SevenNet-0 (machine-learned potential) run on BaSO3 in P21/m finished: lowest optical phonon at the zone centre (negative if imaginary) = 63.77 cm⁻¹
WC run on tetragonal BaO2 in I4/mmm finished: hole mass (harmonic mean over directions) = 2.992 m_e
GGA-PBE run on Li2FeTe2 in P-4m2, in the ferromagnetic phase finished: calculated band gap = 0.00 eV
HSE06@PBE run on MgZn5Se3Te3 in P3m1 finished: calculated smallest direct gap = 1.553 eV
PET-MAD-S 1.6 (machine-learned potential) run on TaWMoN3 in P3m1 (remark: without LO-TO splitting) finished: highest zone-center phonon frequency = 543 cm⁻¹
PBE+D4 run on Ga2SiO5 in Pnma finished: mean electron effective mass = 0.35 electron masses
SevenNet-l3i5 (machine-learned potential) run on Zr2TiO6 in I4/mmm finished: formation energy = -3.08 eV per atom
GGA-PBE run on Ge7Sn in P3m1, +3% biaxial strain parallel to (0001) (remark: without LO-TO splitting) finished: highest zone-center phonon frequency = 265 cm⁻¹ [experiment: Ge0.875Sn0.125 (alloy, diamond cubic, biaxially strained, Fd-3m): highest zone-centre phonon 295 cm⁻¹ (film, 125 K, Raman spectroscopy)]
LDA run on WMoS4 in Pm finished: calculated band gap = 0.76 eV [experiment: WMoS4 (alloy, P63/mmc): band gap 1.4 eV (photoluminescence at ambient conditions)]
r2SCAN+D3(BJ) run on W2Se3S in Cm, +0.8% biaxial strain in the (001) plane finished: volume = 20.2 Å³ per atom
PBE+D3(BJ) run on 1T-titanium(IV) selenide in P-3m1 (remark: without LO-TO splitting) finished: highest zone-center phonon frequency = 311 cm⁻¹
MACE-MPA-0 (machine-learned potential) run on CuAu-type NiPt (remark: without LO-TO splitting) finished: highest zone-center phonon frequency = 215 cm⁻¹